{"formula": "indium monotelluride (InTe)", "sg": "P6_3/mmc", "xc": "PBE+D3(BJ)", "bulk modulus K [GPa]": 45, "observed": "InTe (I4/mcm): bulk modulus 28.7 GPa (high-pressure diffraction)"}
{"formula": "La2FeAlO6", "sg": "R-3", "xc": "SevenNet-0 (machine-learned potential)", "bulk modulus K [GPa]": 160}
{"formula": "Y4As2S3", "sg": "P-6m2", "xc": "PBEsol", "bulk modulus K [GPa]": 70}
{"formula": "Ge3Si2C", "sg": "P3m1", "xc": "MACE-MPA-0 (machine-learned potential)", "bulk modulus K [GPa]": 84}
{"formula": "cubic perovskite CsCdF3", "sg": "Pm-3m", "xc": "SevenNet-0 (machine-learned potential)", "bulk modulus K [GPa]": 54, "observed": "bulk modulus 63.31 GPa (cubic perovskite, 298 K, adiabatic, from single-crystal elastic constants, ultrasonic pulse)"}
{"formula": "CsBaSb4", "sg": "Pm", "xc": "PET-OMat-S (machine-learned potential)", "bulk modulus K [GPa]": 18}
{"formula": "Zr2VN3", "sg": "C2/m", "xc": "MACE-MPA-0 (machine-learned potential)", "bulk modulus K [GPa]": 238}
{"formula": "Al5P4As", "sg": "I-4m2", "xc": "GFN1-xTB (tight binding)", "bulk modulus K [GPa]": 69}
{"formula": "LaSbRu2O6", "sg": "R3", "xc": "MACE-MPA-0 (machine-learned potential)", "bulk modulus K [GPa]": 135}
{"formula": "α-aluminum", "xc": "EAM (force field)", "bulk modulus K [GPa]": 75, "observed": "bulk modulus 75 GPa (pure, soft)"}
{"formula": "Ti2VCN2", "sg": "P-3m1", "xc": "PET-OMat-S (machine-learned potential)", "bulk modulus K [GPa]": 271}
{"formula": "Cu2ScGaO4", "sg": "P-3m1", "xc": "SevenNet-l3i5+D3(BJ) (machine-learned potential)", "bulk modulus K [GPa]": 155}